DFT results

At the SCAN level, FeB-type MnB in No. 62 ((010)-plane biaxial strain: -0.75%) shows a magnetic moment of 1.0 μB/atom. Experimentally, unstrained MnB (FeB type, Pnma) has a saturation moment per atom of 0.915 μB. According to DFT-PBEsol, Co3Ni in P63/mmc (at 8 GPa) has a lattice constant a of 4.855 Å, a lattice constant c of 3.928 Å, a density of 9.756 g/cm³ and a mean distance to the nearest neighbour of 2.410 Å. According to r2SCAN+rVV10, NbBiSn2O6 in No. 146 has a volume of 18 Å³/atom. According to HISS, Al2PtCo in No. 146 (remark: doubtful: it includes the strain energy of another functional's geometry) has an energy relative to the P21 order of 273.3 meV/atom. According to MACE-MPA-0 (machine-learned potential), Ta3CdN in Cmcm (remark: without LO-TO splitting) has a highest zone-center phonon of 516 cm-1. According to DFT-HSE06, Zr3TaCr8 in R3m has a density of states within about 0.4 eV of the Fermi level of 0.413 states/eV per atom. According to DFT-PBEsol, Cr3Ba6O14 in No. 143 has a magnetic moment of 0.1 μB/atom. At the HSEsol level, AlFe2TiO6 in No. 123 shows a calculated band gap of 0.0 eV. According to DFT-r2SCAN, Pb4Mg3S7 in No. 166 has a lattice constant a of 3.957 Å, a lattice constant c of 70.05 Å, a density of 5.906 g/cm³, a mean distance to the nearest neighbour of 2.807 Å, a shortest distance from S to its first shell of neighbours of 2.669 Å and a longest distance from S to its first shell of neighbours of 2.966 Å. According to DFT-r2SCAN, MoNa2F6 in No. 162 (+1.5% (10-10) biaxial strain, out-of-plane dimension fixed) has a magnetic moment of 0.2 μB/atom. At the DFT-r2SCAN level, In3B3As4Sb2 in No. 156 shows a density of states within about 0.4 eV of the Fermi level of 0.145 states/eV per atom. At the DFT-r2SCAN level, In4Co6NiAu in No. 156 shows a density of 9.979 g/cm³, a mean distance to the nearest neighbour of 2.557 Å, a lattice constant a of 4.310 Å, a lattice constant c of 11.05 Å and a mean distance from the Ni site to its 14 nearest neighbours of 2.874 Å. At the DFT-r2SCAN level, Hf2Zr2CN3 in P3m1 shows a formation energy of -1.7 eV/atom. At the DFT-PBEsol level, VNb3C3 in No. 160 shows a volume of 12 Å³/atom. According to QSGW, GaSiO3 in No. 162 has a calculated smallest direct gap of 7.514 eV. According to AM05, RhScLiSb in No. 216 (remark: without LO-TO splitting) has a highest zone-center phonon of 385 cm-1. According to OFR2, murchisite (Cr5S6) in P-31c (remark: not the ground state) has a density of states within about 0.4 eV of the Fermi level of 0.458 states/eV per atom, a spin polarisation near the Fermi level of 44.86 % and a largest spin moment on one atom of 3.558 μB. As measured, Cr5S6 (P-31c) has an ordered moment of 2.98 μB (for Cr, 4.2 K, Cr I site). According to DFT-PBEsol, AgCo2Hf2 in No. 127 has a lowest optical phonon at the zone centre (negative if imaginary) of 71.95 cm⁻¹. At the MACE-MPA-0 (machine-learned potential) level, Ba2CoZnO2S2 in P3m1 (+3.6% biaxial strain in the (0001) plane) shows a volume of 23 Å³/atom. At the HISS level, Ru2Mo3 in No. 166 shows a density of states within about 0.2 eV of the Fermi level of 0.592 states/eV per atom. At the DFT-r2SCAN level, Mg4AlSe5 in I4/mmm shows a formation energy of -1.3 eV/atom. At the DFT-HSE06 level, Mo4Al2Nb3 in No. 164 shows a volume of 16 Å³/atom. At the DFT-r2SCAN level, FeCuBr2I2 in No. 1 (remark: doubtful) shows a hole mass (harmonic mean over directions) of 1.834 m_e. At the HSE06+D3(BJ) level, C8H4Cl2N2 in No. 15 (4 GPa) shows a calculated band gap of 2.9 eV. At the DFT-r2SCAN level, RuSrO3 in No. 194 shows a volume of 12 Å³/atom. When RuSrO3 (Pnma) is measured, the volume is 12.08 Å³/atom (diffraction). At the DFT (LDA) level, Pt6V2B in No. 225 shows a magnetic moment of 0.6 μB/atom. At the DFT-HSE06 level, Sn3Si3C4Ge2 in P3m1 (at 4 GPa) shows a calculated band gap of 0.0 eV. According to rSCAN, RhV in No. 65 has a density of states within about 0.2 eV of the Fermi level of 0.614 states/eV per atom and a mean Fermi velocity of 3.092 10⁵ m/s. According to MACE-MPA-0 (machine-learned potential), Ga3Al5N7As in R3m has an elastic constant C44 of 62.82 GPa, a Poisson's ratio (Hill average) of 0.291, a longitudinal speed of sound in a polycrystal of 7.601 km/s, a transverse speed of sound in a polycrystal of 4.127 km/s and an elastic Debye temperature of 595.0 K. According to DFT-r2SCAN, Nb3Si5C8 in P3m1 (at 8 GPa) has a change in volume of -3.565 %. According to DFT-r2SCAN, AlCr2ScO6 in No. 146 has an elastic constant C44 of 131.6 GPa, a largest spin moment on one atom of 2.592 μB, a Poisson's ratio (Hill average) of 0.282, a longitudinal speed of sound in a polycrystal of 9.151 km/s, a transverse speed of sound in a polycrystal of 5.044 km/s and an elastic Debye temperature of 780.3 K. According to DFT-HSE06, Al4Na4As3P in No. 1 has a calculated band gap of 0.9 eV.